Calculated properties

trigonal GaInAsBi (11-20) (space group P3m1) (8.7 Å film) was studied in HSE03, where its electron affinity equals 3.60 eV. Within HSE06@PBE, an isolated sheet of ε-InSe (space group P-6m2) (1 layer) is found to have an electron affinity of 4.13 eV. When InSe (layered, R3m) is measured, the electron affinity is 4.45 eV (few layers). An isolated sheet of alpha-GeS (3 layers) was studied in r2SCAN, where its electron affinity equals 3.47 eV. Experimentally, GeS (Pnma) has an electron affinity of 4.11 eV (photoemission ionisation energy minus band gap). Within HSE06@PBE, rhombohedral PbSnSeTe (11-20) (space group R3m) (4.4 Å film) is found to have an electron affinity of 3.40 eV. Within PBEsol, wurtzite HgSe (10-10) (15.1 Å film) is found to have an electron affinity of 5.15 eV. Within HSE06@PBE, tetragonal ordered Ba0.5Sr0.5F2 (100) (space group P4/nmm) (6.3 Å film) is found to have an electron affinity of 0.78 eV. rhombohedral GaAlO3 (10-11) (space group R-3) (16.3 Å film) was studied in PBE, where its electron affinity equals 4.52 eV. Within PBE, the (11-20) surface of KSbO3 (space group R-3) (11.0 Å film) is found to have an electron affinity of 3.96 eV. scheelite-type AgReO4 (001) (5.7 Å film) was studied in HSE06@PBE, where its electron affinity equals 4.67 eV. An isolated sheet of monoclinic ordered InSe0.5S0.5 (space group Cm) (1 layer) was studied in r²SCAN+rVV10, where its electron affinity equals 4.26 eV. Within r2SCAN, an isolated sheet of GeSb2Te4 (remark: doubtful) is found to have an electron affinity of 4.71 eV. Within PBEsol, chalcopyrite CuGaSe2 (110) (3.9 Å film) is found to have an electron affinity of 3.73 eV. Experimentally, CuGaSe2 (I-42d) has an electron affinity of 4 eV. Within HSE06@PBE, the (100) surface of InGaAlSb3 (space group Imm2) (8.9 Å film) is found to have an electron affinity of 3.70 eV. Within WC, orthorhombic In2GaAs2Sb (010) (space group Imm2) (12.9 Å film) is found to have an electron affinity of 4.07 eV. A slab model of the (100) surface of BaHCl (about 9 Å thick, with Sr for the outermost Ba) was studied in LAK, where its electron affinity equals 1.36 eV. Within PBEsol, rhombohedral ordered In0.5Ga0.5P0.5Sb0.5 (11-20) (space group R3m) (8.4 Å film) is found to have an electron affinity of 4.00 eV. Within PBE+D3(BJ), an isolated sheet of 1T-SnS2 (3 layers) is found to have an electron affinity of 5.18 eV. Experimentally, SnS2 (P-3m1) has an electron affinity of 4.24 eV. Within PBEsol, the (010) facet of scotlandite (PbSO3) (8.0 Å film) is found to have an electron affinity of 3.47 eV. trigonal ordered Ga0.5Al0.5P0.5As0.5 (11-20) (space group P3m1) (7.9 Å film) was studied in LDA, where its electron affinity equals 3.90 eV. monoclinic KAgSiO3 (001) (space group C2/c) (10.0 Å film) was studied in PBE, where its electron affinity equals 1.54 eV. wurtzite BP (10-10) (space group P63mc) (13.8 Å film) was studied in r2SCAN, where its electron affinity equals 4.45 eV. Within PBE+D3(BJ), the (11-20) surface of GaAlN2 (space group P3m1) (9.4 Å film) is found to have an electron affinity of 3.41 eV. Within PBE, tetragonal ordered Hf0.5Zr0.5O2 (110) (space group I41/a) (7.2 Å film) is found to have an electron affinity of 2.34 eV. Within r2SCAN, chalcopyrite ZnSnAs2 (110) (space group I-42d) (6.2 Å film) is found to have an electron affinity of 4.85 eV.